Calculated properties

1. tetragonal Bi2 Cd1 Ge1 (P4̄m2), Sn-for-Bi substitution, dopant: Sn, 12.5%: DFT (LDA) unit-cell parameter a 4.276 Å, lattice parameter c 5.760 Å, ⟨d⟩ from the doped site to its 4 NNs 2.980 Å, lattice volume change on a per-atom basis -1.216 %
2. monoclinic Bi1 Sb1 Se1 Te2 (Pm), As-for-Te substitution (site 4 of 4), dopant: As, 25%: r2SCAN+D3(BJ) unit-cell parameter a 7.302 Å, b lattice parameter 4.171 Å, lattice parameter c 10.10 Å, ⟨d⟩ from the doped site to its 6 NNs 2.967 Å, lattice volume change on a per-atom basis -7.693 %
3. orthorhombic C4 Ta3 Ti1 (Pmmm): DFT-PBE unit-cell parameter a 3.143 Å, b lattice parameter 4.443 Å, lattice parameter c 6.284 Å
4. β-InSe (P63/mmc), Ge substituting for In, 1 in 16: PBE+D3(BJ) unit-cell parameter a 4.031 Å, lattice parameter c 16.79 Å, ⟨d⟩ from the doped site to its 4 NNs 2.619 Å, lattice volume change on a per-atom basis -0.504 %
5. cubic C1 Hf4 N3 (Pm3̄m), Ti-for-Hf substitution (next to 6 N), substituted fraction x = 1/16: DFT-r2SCAN unit-cell parameter a 4.530 Å, ⟨d⟩ from the doped site to its 6 NNs 2.267 Å, lattice volume change on a per-atom basis -0.741 %
6. In5P2As3 (Cm), Si substituting for P (site 2 of 2), 1 in 6: DFT-PBEsol unit-cell parameter a 7.355 Å, b lattice parameter 4.246 Å, lattice parameter c 17.48 Å, ⟨d⟩ from the doped site to its 4 NNs 2.561 Å, lattice volume change on a per-atom basis 0.041 %
7. trigonal Mg1 O2 Zn1 (P3m1), Al-for-Zn substitution (site 2 of 3), substituted fraction x = 1/9: DFT-PBE unit-cell parameter a 3.297 Å, lattice parameter c 15.64 Å, ⟨d⟩ from the doped site to its 4 NNs 1.819 Å, lattice volume change on a per-atom basis -0.120 %
8. AuCuFe2Bi2 (P-4m2): DFT-PBE unit-cell parameter a 3.865 Å, lattice parameter c 7.568 Å, mass density 11.60 g/cm³, mean distance to the closest neighbouring atom 2.731 Å, shortest interatomic distance d_min 2.665 Å
9. tetragonal Li1 Rb1 Se1 (P4/nmm), Zn-for-Li substitution, substituted fraction x = 1/8: DFT-r2SCAN unit-cell parameter a 4.627 Å, lattice parameter c 7.568 Å, ⟨d⟩ from the doped site to its 4 NNs 2.720 Å, lattice volume change on a per-atom basis 1.857 %
10. Co3Pd2 (I4/mmm): DFT-PBEsol unit-cell parameter a 2.612 Å, lattice parameter c 17.89 Å, mass density 10.60 g/cm³, mean distance to the closest neighbouring atom 2.517 Å, shortest interatomic distance d_min 2.386 Å
11. tetragonal Fe2 Ga1 Pr1 Sb1 (I4mm): DFT (LDA) (remark: doubtful) unit-cell parameter a 4.147 Å, lattice parameter c 10.24 Å, mass density 8.372 g/cm³, mean distance to the closest neighbouring atom 2.510 Å, shortest interatomic distance d_min 2.328 Å
12. rhombohedral As2 In4 P1 Sb1 (R3m): DFT-PBE unit-cell parameter a 4.411 Å, lattice parameter c 43.32 Å
13. WHfO4 (Cmmm), Cr substituting for W, 1 in 4: DFT-PBE unit-cell parameter a 6.764 Å, b lattice parameter 6.875 Å, lattice parameter c 3.110 Å, ⟨d⟩ from the doped site to its 6 NNs 2.057 Å, lattice volume change on a per-atom basis -1.018 %
14. HfTiN (Cmmm), Fe substituting for Ti, 1 in 8: DFT-PBEsol unit-cell parameter a 6.882 Å, b lattice parameter 7.483 Å, lattice parameter c 3.104 Å, ⟨d⟩ from the doped site to its 3 NNs 2.026 Å, lattice volume change on a per-atom basis -1.433 %
15. monoclinic Hf1 S4 Ti1 (C2/c): r2SCAN+D3(BJ) unit-cell parameter a 11.55 Å, b lattice parameter 7.042 Å, lattice parameter c 6.088 Å, mass density 4.756 g/cm³, mean distance to the closest neighbouring atom 2.450 Å, lattice parameter β (conventional cell) 90.00 °
16. monoclinic magnesium metavanadate (C2/m): DFT (LDA) unit-cell parameter a 9.149 Å, b lattice parameter 3.460 Å, lattice parameter c 6.542 Å, mass density 3.910 g/cm³, mean distance to the closest neighbouring atom 1.744 Å, lattice parameter β (conventional cell) 114.3 °; vs experimental value: a = 9.28, b = 3.501, c = 6.731 Å (powder, X-ray diffraction, on the paper's own axes)
17. ZrTi2H3 (Pm), V substituting for Ti (site 2 of 2), 1 in 8: DFT-PBE unit-cell parameter a 3.820 Å, b lattice parameter 4.782 Å, lattice parameter c 7.301 Å, ⟨d⟩ from the doped site to its 4 NNs 1.818 Å, lattice volume change on a per-atom basis -2.932 %
18. orthorhombic molybdenum digermanide (Pnma): DFT-PBEsol unit-cell parameter a 6.323 Å, b lattice parameter 3.434 Å, lattice parameter c 8.550 Å; vs experimental value: a = 6.343, b = 3.451, c = 8.582 Å (diffraction, on the paper's own axes)
19. TiPtSe4 (P-3m1), Sc substituting for Ti, 1 in 4: PBE+D3(BJ) unit-cell parameter a 3.676 Å, lattice parameter c 10.72 Å, ⟨d⟩ from the doped site to its 6 NNs 2.661 Å, lattice volume change on a per-atom basis 1.101 %
20. orthorhombic Cd3 S1 Se1 Te1 (Imm2): DFT-PBE unit-cell parameter a 4.427 Å, b lattice parameter 4.429 Å, lattice parameter c 18.64 Å, mass density 5.232 g/cm³, mean distance to the closest neighbouring atom 2.671 Å, shortest interatomic distance d_min 2.604 Å
21. CdI2-type magnesium bromide: PBE+D3(BJ) unit-cell parameter a 3.814 Å, lattice parameter c 6.263 Å, mass density 3.875 g/cm³, mean distance to the closest neighbouring atom 2.670 Å, mean nearest-neighbour (NN) distance of bromine for a coordination number of 3 2.670 Å; vs experimental value: a = 3.841 Å (CdI2 type), density = 3.72 g/cm³ (given as specific gravity)
22. trigonal C2 Nb1 Si1 (P3m1), Ga-for-Si substitution (site 2 of 4), dopant: Ga, 25%: DFT-PBEsol unit-cell parameter a 3.236 Å
23. trigonal Al2 B1 P3 (P3m1), Pb-for-Al substitution (site 1 of 2), substituted fraction x = 1/8: DFT-r2SCAN unit-cell parameter a 3.669 Å, lattice parameter c 9.311 Å, ⟨d⟩ from the doped site to its 4 NNs 2.600 Å, lattice volume change on a per-atom basis 2.960 %
24. trigonal selenium: r2SCAN+D3(BJ) unit-cell parameter a 4.325 Å, lattice parameter c 5.021 Å; vs experimental value: a = 4.364, c = 4.959 Å (trigonal (A8))
25. monoclinic C4 Ge3 Sn1 (Pm): DFT-PBE unit-cell parameter a 5.786 Å, b lattice parameter 3.335 Å, lattice parameter c 6.009 Å
26. SrCu2S2 (I4/mmm), N substituting for S, 1 in 10: DFT-PBEsol unit-cell parameter a 3.734 Å, lattice parameter c 12.03 Å, ⟨d⟩ from the doped site to its 4 NNs 2.007 Å, lattice volume change on a per-atom basis -2.160 %
27. InGa2AlAs4 (Pm): DFT-PBEsol unit-cell parameter a 7.066 Å, b lattice parameter 4.082 Å, lattice parameter c 7.079 Å, lattice parameter β (conventional cell) 109.4 °
28. orthorhombic titanium trialuminide (Cmmm): DFT-r2SCAN unit-cell parameter a 5.466 Å, b lattice parameter 8.263 Å, lattice parameter c 2.823 Å
29. rhombohedral As1 B1 P1 Tl1 (R3m), Ge-for-As substitution, dopant: Ge, 14.3%: DFT-PBEsol unit-cell parameter a 3.717 Å, lattice parameter c 19.58 Å, ⟨d⟩ from the doped site to its 3 NNs 2.211 Å, lattice volume change on a per-atom basis -0.969 %
30. trigonal Co1 Ni1 Pt1 (P3m1): DFT-PBEsol unit-cell parameter a 2.617 Å, lattice parameter c 6.210 Å, mass density 14.09 g/cm³, mean distance to the closest neighbouring atom 2.481 Å, shortest interatomic distance d_min 2.413 Å
31. orthorhombic As3 In4 Sb1 (Amm2), Sn-for-As substitution (site 2 of 2), dopant: Sn, 8.33%: DFT-PBEsol unit-cell parameter a 4.406 Å, b lattice parameter 8.740 Å, lattice parameter c 12.54 Å, ⟨d⟩ from the doped site to its 4 NNs 2.784 Å, lattice volume change on a per-atom basis 1.210 %
32. alpha-PbO2-type stannic oxide (Pbcn): DFT-r2SCAN unit-cell parameter a 4.739 Å, b lattice parameter 5.753 Å, lattice parameter c 5.248 Å, mass density 6.996 g/cm³, mean distance to the closest neighbouring atom 2.038 Å, shortest interatomic distance d_min 2.038 Å; vs experimental value: a = 4.714, b = 5.727, c = 5.214 Å (powder, X-ray diffraction, on the paper's own axes); SnO2 (cassiterite, P42/mnm): density = 6.9 g/cm³ (average for mineral)